HfNbPt14 (Cmmm) by AM05 -> calculated band gap 0.00 eV
M-YTaO4(110) (C2/c), 9.5 Å thick by HSE06 -> calculated smallest direct gap 5.194 eV [experiment: bulk YTaO4 (C2/c): band gap = 5.0 eV (transmittance)]
Cs5KBi2 (P-6m2), Ba substituting for K, 1 in 4 by AM05 (remark: doubtful: it includes the strain energy of another functional's geometry) -> substitution energy -0.21 eV
BaSr2O (Fd-3m), hafnium-for-strontium substitution, site fraction 1/16 by PBEsol (remark: doubtful) -> net spin moment of the cell 0.402 μB, largest spin moment on one atom 0.069 μB
MgZn7S4Se4 (P1), neutral selenium self-interstitial, supercell size: 32 atoms by PBEsol -> calculated widest gap near the Fermi level 1.270 eV, calculated gap between filled and empty levels 1.270 eV
SrIn2I4(100) (C2/m), 18.2 Å thick by LDA -> electron affinity 3.44 eV
Mg2MnIr5B2 (P4/mbm), palladium-for-iridium substitution (4-fold site), site fraction 1/20 by PBEsol (remark: not the ground state) -> density of states within about 0.4 eV of the Fermi level 0.372 states/eV per atom, spin polarisation near the Fermi level 37.51 %, net spin moment of the cell 11.94 μB, largest spin moment on one atom 2.926 μB
CaRuFeSi2 (I-4m2), neutral Ru vacancy, 25-atom cell, from the pure elements by PBEsol -> formation energy 1.91 eV